AM05 run on Pt4 Rh1 Ta5 (space group P4/mmm, no. 123) finished: calculated band gap = 0.00 eV
DD-PBE0 run on bismuth telluride (Bi2Te3) (space group Cm, no. 8) finished: calculated band gap = 0.51 eV [measured: Bi2Te3 (phase not stated): band gap = 0.15 eV (approximate value)]
HSE run on Ba2CdSb2 (space group Cmc21) finished: calculated band gap = 1.03 eV
HSE03 run on HfScNbB6 (space group P-6m2) finished: calculated band gap = 0.00 eV
r²SCAN run on CsRhSe2 (space group R3m), (11-20) surface, 3.9 Å film finished: calculated band gap = 0.00 eV
HSE03 run on CoNbGe2 (space group P4/nmm) finished: calculated band gap = 0.00 eV
HSE run on beta-MoNi4, (101)-oriented surface, 11.9 Å film finished: calculated band gap = 0.00 eV [measured: bulk MoNi4 (I4/m): band gap = 0 eV (metallic, no gap)]
HSE run on Ag1 Ta2 (space group P-1, no. 2) finished: calculated band gap = 0.00 eV